First-principles data

Q: What does DFT-HSE06 give for Ni₂FeCa₄C₅ in C2/m (under biaxial strain of +3% in the (001) plane) (remark: not the ground state)?
A: The theoretical bandgap is 0.00 eV.

Q: What does DFT (LDA) give for Zn5SeTe4 in Cm (+1% uniaxial strain along [001])?
A: The harmonic mean of the directional hole effective masses is 0.189 m0, the strain energy is 0.662 meV per atom and the longitudinal stress in uniaxial tension (+) or compression (−) is 0.800 GPa.

Task: estimate the evGW0@r2SCAN result for Ga2TeSe in Ima2 (+3% biaxial strain in the (001) plane, other dimensions held).
Answer: theoretical bandgap 0.88 eV
Experimentally, GaTe0.5Se0.5 (alloy, monoclinic, C2/m) has a band gap of 1.8 eV (nanostructure, photoluminescence).

Task: estimate the DFT-HSE06 result for MgCaRb₂Sb₂ in P-4m2 (+1% uniaxial deformation along [001]).
Answer: mean transverse strain ε_trans -0.242 %

Task: estimate the HSE06+D3(BJ) result for Hf₃S₄Te₂ in C2/m.
Answer: atomic volume 24.5 Å3/atom

Q: What does DFT-PBEsol give for lanthanum lutetium oxide in P3m1 (+1.6% biaxial (11-20) strain at constant perpendicular cell length)?
A: The theoretical bandgap is 4.00 eV.
Experiment gives LaLuO3 (Pnma) an optical gap of 5.6 eV (at an unstated temperature, on a single crystal).

Task: estimate the DFT-HSE06 result for Mn4Pt2CuAg in C222 (+1% biaxial strain in the (001) plane).
Answer: N(E) within ~0.2 eV of EF 0.291 states/eV per atom, spin polarization near the Fermi level 0.44 % and largest single-site spin moment (m_max) 4.307 μ_B

Task: estimate the DFT-r2SCAN result for NiCoNb₂Si₄ in Pm.
Answer: avg. NN distance at the Nb site (16 neighbors) 2.929 Å

Q: What does optPBE-vdW give for Co₂Fe₅Mn in I4/mmm (remark: doubtful: it includes the strain energy of another functional's geometry)?
A: The heat of formation is 0.04 eV/atom.

Task: estimate the PET-OMat-S (machine-learned potential) result for HfNi7 in P-6m2.
Answer: minimum optical phonon frequency ω_min at the Γ point (imaginary modes negative) 98.83 1/cm

Q: What does DFT-PBEsol give for calcium astatide in P-3m1 (under biaxial strain of +2% in the (0001) plane)?
A: The effective mass of electrons is 0.21 m0.

Q: What does DFT-PBEsol give for Hg₄CdMgS₆ in Cm?
A: The effective mass of electrons is 0.05 m0.

Q: What does DFT-r2SCAN give for Pd2AuTl in P42/mmc (at 4 GPa)?
A: The N(E) within ~0.4 eV of EF is 0.340 states/eV per atom.

Task: estimate the HSE03 result for Zr₂HfS₃Se₃ in Cm (under biaxial strain of -0.8% in the (001) plane).
Answer: theoretical bandgap 1.03 eV

Q: What does r2SCAN+D3(BJ) give for Mo₂WSe₄Te₂ in P3m1 (+3.6% axial strain along [11-20] at fixed cross-section)?
A: The effective mass of electrons is 0.64 m0.

Task: estimate the DFT-PBEsol result for Ga₄NP₃ in P3m1.
Answer: atomic volume 17.8 Å3/atom